{"formula": "cobalt(II) tellurite (CoTeO3)", "sg": "Pnma", "case": "double counting: following, kelvin: 1200", "xc": "PBEsol+DMFT at 1200 K, paramagnetic", "paramagnet's gap by DMFT [eV]": 3.5, "paramagnet's largest lasting local moment along one axis by DMFT [μB]": 2.9, "largest instantaneous local moment along one axis by DMFT [μB]": 2.90}
{"formula": "Ca2LuTaO6", "sg": "P21/c", "xc": "r2SCAN+rVV10", "density [g/cm³]": 6.97, "energy above competing phases [meV/atom]": -14, "cohesive energy [eV/atom]": 6.98}
{"formula": "chromous orthosilicate (Cr2SiO4)", "sg": "Fddd", "xc": "r2SCAN+rVV10", "density [g/cm³]": 4.34, "energy above competing phases [meV/atom]": 113, "cohesive energy [eV/atom]": 5.77}
{"formula": "KNiCl3", "sg": "P63/mmc", "xc": "PBE", "net moment [μB/atom]": 0.00}
{"formula": "Ba2MnSiO6", "sg": "P21", "xc": "r2SCANh", "band gap by r2SCANh [eV]": 3.94, "excess of the least direct gap over the band gap by r2SCANh [eV]": 0.02}
{"formula": "LuThMn2C2", "sg": "P4222", "xc": "PBE", "volume [Å³/atom]": 16.5}
{"formula": "LuHf2Pt3Sn3", "sg": "I-4m2", "xc": "PBE", "volume [Å³/atom]": 22.4}
{"formula": "Rb2Ti3F14", "sg": "P-6", "xc": "r2SCAN+U", "energy of formation [eV/atom]": -3.52}
{"formula": "Na3Ni10O20", "sg": "P-1", "xc": "r2SCAN+rVV10", "remark": "the magnetic order is undecided", "net moment [μB/atom]": 0.00}
{"formula": "Ag2SiF6", "sg": "Fm-3m", "xc": "HSE06", "volume [Å³/atom]": 13.4}
{"formula": "AlCrO3", "sg": "R-3", "xc": "HSE06", "calculated least direct gap [eV]": 5.39}
{"formula": "B2SeS2", "sg": "P21/m", "xc": "r2SCAN+rVV10", "volume [Å³/atom]": 21.9}
{"formula": "SrBiO2Br", "sg": "C2/m", "xc": "PBE", "calculated band gap [eV]": 3.31}
{"formula": "CdI", "sg": "P-3m1", "xc": "r2SCAN+rVV10", "volume [Å³/atom]": 37.1}
{"formula": "CsCu3O2", "sg": "P-3m1", "xc": "HSE06", "calculated least direct gap [eV]": 2.94}
{"formula": "NiTiN2", "sg": "R-3m", "xc": "r2SCAN+rVV10", "largest atomic moment [μB]": 1.45, "magnetisation [T]": 0.00, "lead of parallel spins over the best other order [meV per magnetic atom]": -39}
{"formula": "TlAl2SbO6", "sg": "P-3", "xc": "r2SCAN+rVV10", "density [g/cm³]": 5.82, "energy above competing phases [meV/atom]": 155, "cohesive energy [eV/atom]": 5.22}
{"formula": "BaZn2Ga2", "sg": "I4/mmm", "xc": "r2SCAN", "volume [Å³/atom]": 21.9}
{"formula": "Fe2P-type zirconium oxide", "experimental value": "ZrO2 (baddeleyite, P21/c): formation enthalpy = -258.2 kcal/mol", "xc": "PBE", "energy of formation [eV/atom]": -3.27}
{"formula": "UNiSb2", "sg": "P4/nmm", "xc": "r2SCAN", "density [g/cm³]": 10.03, "energy above competing phases [meV/atom]": 28, "cohesive energy [eV/atom]": 4.34, "states at Fermi level [per eV per atom]": 0.66}
{"formula": "SrHfO3", "sg": "Pnma", "experimental value": "formation enthalpy = -1784 kJ/mol, or -3.697 eV/atom (298 K, Kubaschewski's thermochemical tables)", "xc": "r2SCAN", "energy of formation [eV/atom]": -3.65}
{"formula": "BaB2O3F2", "sg": "R32", "xc": "PBE", "volume [Å³/atom]": 12.2}
{"formula": "MnCN2", "sg": "F222", "xc": "r2SCAN", "volume [Å³/atom]": 13.8}
{"formula": "fergusonite LuNbO4", "sg": "C2/c", "xc": "HSE06", "energy of formation [eV/atom]": -3.25}